DFT results

Na4RuPtSb4 [P-1], neutral platinum antisite on the sodium site (15-fold site), 30-atom cell by GGA-PBE => average outward movement of the atoms coordinating the defect site -0.034 Å, largest displacement magnitude among host-lattice atoms 0.979 Å
TiS2 [P-3m1], As substituting for S, 1 in 18 by GFN1-xTB (tight binding) (remark: doubtful: it relaxed to a cell whose proportions differ from the given one's by over 8%) => density of states within about 0.4 eV of the Fermi energy 0.733 states/eV per atom
Mg2Zn4S3Te3 [Cm], (010) surface, 18.5 Å film by r²SCAN => surface energy 0.16 J m-2
CrSiTe3, sheet by GGA-PBE => theoretical band gap 0.56 eV
CdMnCl4 [C2/m], ultrathin sheet, 2 layers by rev-vdW-DF2 (remark: doubtful) => hole eff. mass (directional harmonic avg.) 1.604 m₀
Ba2YInTe5 [P2_1] by HSE06@PBE => theoretical widest band gap in the vicinity of the Fermi level 1.394 eV, theoretical electronic gap between occupied and empty levels 1.394 eV; vs expt.: Ba2YInTe5 (Cmc21): band gap 1.36 eV (powder, diffuse reflectance)
wurtzite aluminum nitride, (10-10) surface, 13.6 Å film by HSEsol => theoretical lowest direct band-gap energy E_dir 3.965 eV; vs expt.: bulk AlN (P63mc): band gap 6.0 eV (direct)
ordered W0.5Mo0.5HfS2.5Se1.5 [Pm] by PBE+D3(BJ) => mean atomic volume 20.2 Å3/atom
tungsten telluride (WTe2) [R3m], ultrathin sheet, 4 layers by rVV10 => cleavage energy 0.46 J m-2
Sb2SSeTe [R3m] by PBE+D3(BJ) => theoretical lowest direct band-gap energy E_dir 0.581 eV
cinnabar-type cadmium telluride, antimony-for-tellurium substitution, 1 in 12 by PET-OMat-S+D3(BJ) (machine-learned potential) => energy of substitution 1.17 eV
Al2NP [R3m], (11-20) surface, 3.5 Å film by LDA => EA 3.18 eV